Mg₂Cd (C2/c, monoclinic), in the unit cell of Mg₂Rh by r2SCAN => N(E) within ~0.2 eV of E_F 0.267 states/eV per atom, directionally averaged bare plasma frequency 7.162 eV, direction-averaged resistivity scaling figure of merit (ρ_0λ) 11.22 10⁻¹⁶ Ω m²
TaNbPt2 (C2/m) by PBEsol => N(E) within ~0.4 eV of E_F 0.772 states/eV per atom, Voigt–Reuss–Hill shear modulus 121.4 GPa, VRH Young's modulus 315.4 GPa, highest Γ-point phonon frequency of the simulation cell 232.2 cm-1, excess enthalpy over a mechanical mixture of Pmma NbPt and Pmma TaPt -4.006 meV atom⁻¹, VRH Poisson's ratio 0.299
CdCl2-type nickel(IV) oxide by HSE06+D3 => wavenumber of the lowest-lying optical phonon at the Brillouin zone centre (negative if imaginary) 575.5 cm-1
Na₃In₂GaO₆ (P3̄1m, trigonal), under uniaxial strain of +2% in the [0001] direction by PBEsol => strain energy 3.073 meV atom⁻¹, uniaxial stress (tension positive) 4.040 GPa
HgSn₃Te₃Se (Amm2, orthorhombic), in the unit cell of PbSn₃Te₃Se by MS-PBEl => calculated band-gap energy 0.00 eV
TbSc₄ (Fmmm, orthorhombic) by PET-OMat-S (machine-learned potential) => Voigt–Reuss–Hill shear modulus 20.93 GPa, VRH Young's modulus 54.61 GPa, highest Γ-point phonon frequency of the simulation cell 191.9 cm-1, VRH Poisson's ratio 0.304, longitudinal wave speed c_L in a polycrystal 4.149 km s⁻¹, shear sound speed (polycrystalline) 2.200 km s⁻¹
Cs₃FI₂ (P3̄m1, trigonal) by r2SCAN => electron band mass 0.40 m0
LuFeO₃ (R3̄c, rhombohedral) by PET-OMat-S (machine-learned potential) => V/N 11.3 Å³/atom [experiment: LuFeO3 (Pnma): volume 10.94 Å³/atom (diffraction)]
Ag₃LiS₂ (R3̄m, rhombohedral) by LDA => electron band mass 0.38 m0
Cs₂Be₂BrCl₅ (Cm, monoclinic) by PBEsol => B_0 11 GPa
Al3BP4 (R3m), on the lattice of Al3BAs4 by HSE06 => calculated E_g^dir 1.563 eV
CaNi₄SiP₂ (P4/mmm, tetragonal) by r2SCAN => enthalpy of formation -0.72 eV atom⁻¹
NiPt (Pm3̄m, cubic) by vdW-DF3-opt2 => N(E) within ~0.2 eV of E_F 1.718 states/eV per atom
Co4Ni2AlIn5 (I4/mmm) by PET-OMat-S (machine-learned potential) => Debye temperature from elastic constants 287.2 K
orthorhombic perovskite yttrium indate by SevenNet-0 (machine-learned potential) => B_0 139 GPa
NiC₂N₂S₂ (C2/m, monoclinic) by mBJ => maximum site-projected spin moment 1.644 μ_B [experiment: ordered moment 1.75 μB (for Ni, 1.5 K, neutron powder diffraction)]